Computed values

Experiment gives PbTiO3 (tetragonal perovskite, P4mm) a highest zone-centre phonon of 626.8 cm⁻¹ (ceramic, 300 K, unpolarised Raman). With PBE, we obtain for cubic perovskite PTO (initialized in Pm-3m symmetry) (remark: without LO-TO splitting) a highest phonon wavenumber at q = 0 (without LO–TO splitting) of 462 cm⁻¹.

With CHGNet 0.3.0 (machine-learned potential), we obtain for Zn5MgSe3Te3 [P3m1, #156] (remark: without LO-TO splitting) a highest phonon wavenumber at q = 0 (without LO–TO splitting) of 249 cm⁻¹.

Calculations on MgCdPI [P3m1] (+1% biaxial strain in the (0001) plane, other dimensions held) with PBE+D3(BJ) (remark: without LO-TO splitting) yield a highest phonon wavenumber at q = 0 (without LO–TO splitting) of 397 cm⁻¹.

Calculations on ZnCdS2 [P-4m2, #115] with PET-MAD-S 1.6 (machine-learned potential) (remark: without LO-TO splitting) yield a highest phonon wavenumber at q = 0 (without LO–TO splitting) of 314 cm⁻¹.

When MoSe2 (2H, P63/mmc) is measured, the highest zone-centre phonon is 353 cm⁻¹ (few layers, film, 2 layers, 300 K, confocal Raman). Calculations on 3R-molybdenum diselenide with rev-vdW-DF2 (remark: without LO-TO splitting) yield a highest phonon wavenumber at q = 0 (without LO–TO splitting) of 341 cm⁻¹.

With Stillinger-Weber (force field), we obtain for Cd2HgSeTe2 [Imm2, #44] (remark: without LO-TO splitting) a highest phonon wavenumber at q = 0 (without LO–TO splitting) of 228 cm⁻¹.

Calculations on a sheet of InS (on the lattice of InSe) with LDA (remark: without LO-TO splitting) yield a highest phonon wavenumber at q = 0 (without LO–TO splitting) of 270 cm⁻¹.

With PBE+D3(BJ), we obtain for ZnMg3O4 [Pm-3m, #221] (remark: without LO-TO splitting) a highest phonon wavenumber at q = 0 (without LO–TO splitting) of 521 cm⁻¹.

Calculations on VGaRb4F12 [P-3m1, #164] with PET-MAD-S 1.6 (machine-learned potential) (remark: without LO-TO splitting) yield a highest phonon wavenumber at q = 0 (without LO–TO splitting) of 696 cm⁻¹.

As measured, Si0.75Ge0.25 (diamond-type random alloy, Fd-3m) has a highest zone-centre phonon of 502 cm⁻¹ (film, 300 K, Raman scattering). With Tersoff (force field), we obtain for GeSi3 [P3m1, #156] (at 2 gigapascals) (remark: without LO-TO splitting) a highest phonon wavenumber at q = 0 (without LO–TO splitting) of 533 cm⁻¹.

With PET-MAD-S 1.6 (machine-learned potential), we obtain for CuIn2SbS2 [I-4m2] (remark: without LO-TO splitting) a highest phonon wavenumber at q = 0 (without LO–TO splitting) of 286 cm⁻¹.

With PBE, we obtain for MgHgS2 [P-4m2] (remark: without LO-TO splitting) a highest phonon wavenumber at q = 0 (without LO–TO splitting) of 331 cm⁻¹.

Calculations on a two-dimensional structure of MoS2 (molybdenum disulphide) (in-plane strain: +4%, biaxial) with LAK (remark: doubtful: the differences between the cells may be largely numerical noise or rounding; without LO-TO splitting) yield a highest phonon wavenumber at q = 0 (without LO–TO splitting) of 449 cm⁻¹.

With r²SCAN, we obtain for VFe2Al [Fm-3m] (-3% uniaxial strain along [001]) (remark: without LO-TO splitting) a highest phonon wavenumber at q = 0 (without LO–TO splitting) of 420 cm⁻¹.

With LDA, we obtain for TiN (titanium mononitride) ((001)-plane biaxial strain: +3.6%) (remark: without LO-TO splitting) a highest phonon wavenumber at q = 0 (without LO–TO splitting) of 587 cm⁻¹.

With PET-MAD-S 1.6 (machine-learned potential), we obtain for a two-dimensional structure of ZrHfSe4 (+3% uniaxial strain along the shortest lattice vector) (remark: without LO-TO splitting) a highest phonon wavenumber at q = 0 (without LO–TO splitting) of 236 cm⁻¹.

With SevenNet-0 (machine-learned potential), we obtain for ScAlO3 [R3c] (remark: without LO-TO splitting) a highest phonon wavenumber at q = 0 (without LO–TO splitting) of 693 cm⁻¹.

Measurements on unstrained InGaP2 (alloy, F-43m) find a highest zone-centre phonon of 372 cm⁻¹ (infrared transmission). Calculations on CuPt-ordered InGaP2 [R3m] (-0.75% biaxial strain in the (0001) plane) with MACE-MPA-0+D3(BJ) (machine-learned potential) (remark: without LO-TO splitting) yield a highest phonon wavenumber at q = 0 (without LO–TO splitting) of 356 cm⁻¹.

With PBE+D3(BJ), we obtain for InSbSe2Te [R3m, #160] (remark: without LO-TO splitting) a highest phonon wavenumber at q = 0 (without LO–TO splitting) of 189 cm⁻¹.

Calculations on GaInCu2O4 [P-3m1, #164] (+2.4% [1-100] uniaxial strain, lateral dimensions fixed) with MACE-MPA-0 (machine-learned potential) (remark: without LO-TO splitting) yield a highest phonon wavenumber at q = 0 (without LO–TO splitting) of 642 cm⁻¹.

Calculations on ZnCd3Se4 [P21, #4] with PET-OMAD-S+D3(BJ) (machine-learned potential) (remark: without LO-TO splitting) yield a highest phonon wavenumber at q = 0 (without LO–TO splitting) of 222 cm⁻¹.

With SevenNet-l3i5 (machine-learned potential), we obtain for InSc4N5 [C2/m, #12] (remark: without LO-TO splitting) a highest phonon wavenumber at q = 0 (without LO–TO splitting) of 607 cm⁻¹.

With MACE-MPA-0 (machine-learned potential), we obtain for Hg2SSe [R-3m, #166] (remark: without LO-TO splitting) a highest phonon wavenumber at q = 0 (without LO–TO splitting) of 174 cm⁻¹.

Experiment gives Si0.5Ge0.5 (diamond-type random alloy, Fd-3m) a highest zone-centre phonon of 490 cm⁻¹ (film, 300 K, Raman scattering). Calculations on SiGe [P-3m1, #164] (-1.5% strain applied along the [0001] axis) with LDA (remark: without LO-TO splitting) yield a highest phonon wavenumber at q = 0 (without LO–TO splitting) of 497 cm⁻¹.